At the PBE0 level, ScGe3O6H3 (R3m) shows a calculated minimum direct energy gap of 4.096 eV.
At the HSE03 level, RbSeO2F (P21/m) (+0.8% biaxial strain in the (001) plane) shows a calculated minimum direct energy gap of 4.946 eV.
At the HSE06+D3 level, CS2 (Pnma) (at 1 GPa) shows a calculated minimum direct energy gap of 4.016 eV.
According to TASK, rhombohedral CBrAs (R3m) ((0001) in-plane biaxial strain of -1%) has a calculated minimum direct energy gap of 4.035 eV.
According to HSE, hexagonal La2Se2HF (P-6m2) has a calculated minimum direct energy gap of 2.927 eV, a directionally averaged hole effective mass (harmonic mean) of 0.903 m_0, a GH of 48.74 GPa, an aggregate Young's modulus Y (VRH) of 121.5 GPa, a C11 of 158.8 GPa and a C12 of 62.19 GPa.
At the GW (G0W0@r²SCAN) level, rhombohedral KNCO (R3m) shows a calculated minimum direct energy gap of 8.054 eV.
According to HSE, monoclinic Ag3Cd2PO6 (C2/m) has a calculated minimum direct energy gap of 1.629 eV.
At the HSE level, MgHg2ZnTe4 (Pmm2) (-2% uniaxial strain along [001]) shows a calculated minimum direct energy gap of 1.161 eV, a directionally averaged hole effective mass (harmonic mean) of 0.200 m_0, a strain energy per atom of 1.076 meV per atom and an applied uniaxial stress (σ > 0 for tension) of -0.541 GPa.
At the HSE06+D3(BJ) level, triclinic As4TeO7 (P-1) shows a calculated minimum direct energy gap of 2.547 eV.
At the MS2 level, tetragonal barium calcium selenide (Ba3CaSe4) (P4/mmm) shows a calculated minimum direct energy gap of 2.164 eV.
At the GW (G0W0@PBE) level, galena (PbS) shows a calculated minimum direct energy gap of 0.763 eV. Experimentally, it has a smallest direct gap of 0.41 eV (rocksalt, 300 K).
According to B1WC, HfO2 (Pca21) has a calculated minimum direct energy gap of 6.058 eV. In experiments on HfO2 (monoclinic, P21/c), the smallest direct gap is 5.61 eV (powder, 300 K, diffuse reflectance).
According to RS-DDH, tetragonal Ge2Pb3ZnO6 (P4mm) has a calculated minimum direct energy gap of 2.377 eV.
According to HSE, rhombohedral Zn7S5SeTe (R3m) (+0.5% [0001] uniaxial strain) has a calculated minimum direct energy gap of 1.162 eV, a strain energy per atom of 0.183 meV per atom and an applied uniaxial stress (σ > 0 for tension) of 0.575 GPa.
According to r²SCANh, triclinic C10H6S2 (P-1) has a calculated minimum direct energy gap of 3.349 eV.
According to HSE, LiTaO3 (Cmmm) has a calculated minimum direct energy gap of 4.431 eV and a directionally averaged hole effective mass (harmonic mean) of 1.904 m_0. Experimentally, LiTaO3 (R3c) has a smallest direct gap of 4.9 eV (298 K).
According to TASK, C5H13Cl3N2Zn (P21) (at 2 GPa) has a calculated minimum direct energy gap of 7.385 eV.
According to mTASK, trigonal SrPbTeO6 (P312) (lattice fixed to that of SrSnTeO6) has a calculated minimum direct energy gap of 3.762 eV.
According to GW (G0W0@r²SCAN), In2O3 (C2/m) has a calculated minimum direct energy gap of 1.766 eV. Experiment gives In2O3 (cubic, Ia-3) a band gap of 2.8 eV.
At the HSE level, rhombohedral ScGe2BiSe5 (R3m) shows a calculated minimum direct energy gap of 0.554 eV.
At the r²SCAN0 level, tetragonal potassium copper carbide (KCuC2) (P4/mmm) shows a calculated minimum direct energy gap of 3.893 eV and a median of the optical transition energies of 6.921 eV.
According to HISS+SOC, rhombohedral BiPTe3 (R3m) has a calculated minimum direct energy gap of 0.252 eV.
At the HSE level, K2NaYCl6 (R-3) (+3% biaxial strain in the (0001) plane) shows a calculated minimum direct energy gap of 6.490 eV, a median of the optical transition energies of 11.06 eV, a strain energy per atom of 5.184 meV per atom and a direction-averaged in-plane stress σip (positive for tension) of 0.992 GPa.
According to HSE, orthorhombic Ga6AlN3As4 (Imm2) (sheared by +2.25% between the [010] and [001] axes) has a calculated minimum direct energy gap of 0.418 eV.
According to HSE, CuCoSnSe4 (Imma) (+3% biaxial strain in the (001) plane, other dimensions held) has a calculated minimum direct energy gap of 0.803 eV, a strain energy per atom of 17.99 meV per atom and a direction-averaged in-plane stress σip (positive for tension) of 4.240 GPa.
According to DFT-LDA, monoclinic CdHg2S2Se (C2) has a calculated minimum direct energy gap of 0.837 eV.
According to GGA-PBEsol, monoclinic Cu2PbGeS2Se2 (C2) (remark: doubtful: it relaxed to a cell whose proportions differ from the given one's by over 8%) has a calculated minimum direct energy gap of 1.074 eV.
At the HSE level, CdSiP2 chalcopyrite ((001) in-plane biaxial strain of -1.5%) shows a calculated minimum direct energy gap of 2.172 eV, a directionally averaged hole effective mass (harmonic mean) of 0.326 m_0, a strain energy per atom of 3.368 meV per atom and a direction-averaged in-plane stress σip (positive for tension) of -1.724 GPa. As measured, unstrained CdSiP2 (chalcopyrite, I-42d) has a smallest direct gap of 2.71 eV (90 K, thermoreflectance) and a hole mass of 0.7 m_e.
At the DD-RSH-CAM level, Cl (Cmce) shows a calculated minimum direct energy gap of 5.322 eV.
According to r²SCAN50, triclinic C18H10Cl2O2S2 (P-1) (P = 1 GPa) has a calculated minimum direct energy gap of 4.306 eV. In experiments on C18H10Cl2O2S2 (P-1) at ambient pressure, the optical gap is 2.08 eV (295 K, optical spectroscopy).
At the DD-r²SCANH level, wurtzite ZnTe ((10-10) in-plane biaxial strain of -1.6%) shows a calculated minimum direct energy gap of 2.434 eV. When ZnTe (P63mc) is measured, the band gap is 2.3 eV (nanostructure, micro-photoluminescence of single nanowires at room temperature).
According to HSE06+D3, phenanthrene (C14H10) has a calculated minimum direct energy gap of 3.713 eV.